- 18R-ZnS: CHGNet 0.3.0 (machine-learned potential) volume 20 Å^3/atom [experiment: ZnS (10-layer polytype, P63mc): volume = 19.76 Å³/atom (diffraction)]
- BaHfFe2Si2 (P4mm), -0.8% biaxial strain in the (100) plane: DFT-PBE volume 20 Å^3/atom
- Li2TaNbO6 (R3), at 6 GPa: DFT (LDA) volume 10 Å^3/atom
- Cd2SnO4 (Pbam): DFT-r2SCAN volume 13 Å^3/atom [experiment: volume = 12.51 Å³/atom (diffraction)]
- FeWN2 (P-6m2, no. 187): SevenNet-l3i5 (machine-learned potential) volume 10 Å^3/atom
- InNbS4 (R-3m, no. 166): DFT (LDA) volume 19 Å^3/atom
- HfTiO4 (P-4m2, no. 115): DFT-r2SCAN volume 10 Å^3/atom
- NbMoPt2 (Pm, no. 6), (001) in-plane biaxial strain of -1%: DFT-PBEsol volume 15 Å^3/atom
- CoAgCu3 (I4mm), -0.8% biaxial strain in the (001) plane: EAM (force field) volume 13 Å^3/atom
- InGaPSb (P3m1, no. 156), (0001) in-plane biaxial strain of +1.2%: DFT-PBEsol volume 27 Å^3/atom
- Ga5AlSb6 (P3m1, no. 156), (11-20) in-plane biaxial strain of +0.75%: DFT-r2SCAN volume 29 Å^3/atom
- SnGe7 (P-43m, no. 215): DFT-PBE volume 25 Å^3/atom
- FePtNi2 (Pmma, no. 51), (100) in-plane biaxial strain of +1.5%: EAM (force field) volume 12 Å^3/atom
- Sr2TiSnO6 (P4/mmm): DFT (LDA) volume 12 Å^3/atom
- Ti4GeSi3 (R3, no. 146): MACE-MPA-0 (machine-learned potential) volume 15 Å^3/atom
- Sc2YN3 (P-3m1, no. 164): DFT-PBEsol volume 12 Å^3/atom
- In2PCl (P-6m2, no. 187), at a pressure of 4 GPa: rev-vdW-DF2 volume 28 Å^3/atom
- InGa3N4 (Amm2, no. 38), (010) in-plane biaxial strain of -1.5%: DFT-PBE volume 13 Å^3/atom
- Ta3NbC4 (Pm-3m), +2.4% biaxial strain in the (001) plane: SevenNet-l3i5 (machine-learned potential) volume 12 Å^3/atom
- W2SSe3 (P3m1, no. 156): vdW-DF-cx volume 20 Å^3/atom
- Sb2SC (P63/mmc): MACE-MPA-0 (machine-learned potential) volume 19 Å^3/atom
- BiGaSb2Te6 (R3m, no. 160): DFT (LDA) volume 30 Å^3/atom
- NiAlF5 (Immm, no. 71): DFT-PBEsol volume 11 Å^3/atom
- AlBNP (P3m1, no. 156): rev-vdW-DF2 volume 13 Å^3/atom
- TaNb5P6 (Pmm2, no. 25): PET-OMAD-S (machine-learned potential) volume 16 Å^3/atom
- ZnSiN2 (P-6m2, no. 187), at a pressure of 3 GPa: PBE+D3(BJ) volume 11 Å^3/atom
- BAs (P63/mmc, no. 194), (0001) in-plane biaxial strain of +3%: rev-vdW-DF2 volume 19 Å^3/atom [experiment: unstrained BAs (F-43m): volume = 13.63 Å³/atom (diffraction)]
- PdSn4 (Ccce, no. 68): DFT-PBE volume 25 Å^3/atom [experiment: volume = 23.55 Å³/atom (diffraction)]
- Si2CGe (P3m1): GFN1-xTB (tight binding) volume 17 Å^3/atom
- ZrTi3O8 (Cm), at 20 GPa: rigid-ion Morse (force field) (remark: doubtful) volume 11 Å^3/atom
- Ni2Si (Pnma, no. 62), [100] axis strained uniaxially by +1%: DFT-PBEsol volume 11 Å^3/atom [experiment: unstrained Ni2Si (Pnma): volume = 10.92 Å³/atom (diffraction)]
- alpha-Na2MoO4, (001) in-plane biaxial strain of +2%: CHGNet 0.3.0 (machine-learned potential) volume 14 Å^3/atom [experiment: unstrained Na2MoO4 (Fd-3m): volume = 13.50 Å³/atom (298 K, diffraction)]